DFT results

Within DFT-LDA, Li8HfO6 in R-3, no. 148 is found to have a calculated lowest direct bandgap of 5.653 eV. tetragonal trizinc diphosphide (+2% biaxial strain in (001), no Poisson relaxation) was studied in rSCAN, where its calculated lowest direct bandgap equals 0.544 eV. As measured, unstrained Zn3P2 (P42/nmc) has a band gap of 1.5 eV (300 K, direct). Within DFT (PBEsol), ordered PbSe0.5Te0.5 in P4mm, no. 99 (ε_[001] = +0.5%, uniaxial) is found to have a calculated lowest direct bandgap of 0.421 eV. Experiment gives unstrained PbSe0.5Te0.5 (alloy, Fm-3m) a band gap of 0.3 eV (300 K, optical gap). An atomically thin sheet of ordered GaSe0.5S0.5 (ε_biax = +1% in plane) was studied in PBE+D3(BJ), where its calculated lowest direct bandgap equals 2.217 eV. Within HSE03, an atomically thin sheet of SnHfS2Se2 is found to have a calculated lowest direct bandgap of 0.800 eV. Cs3HI2 in P4/mmm, no. 123 was studied in DFT (PBE), where its calculated lowest direct bandgap equals 3.023 eV. C3Si in P-4m2, no. 115 was studied in DFT (PBEsol), where its calculated lowest direct bandgap equals 1.631 eV. ordered Sn0.5Si0.5O2 in C2, no. 5 (+3% biaxial strain in (010), no Poisson relaxation) was studied in DFT-LDA, where its calculated lowest direct bandgap equals 2.996 eV.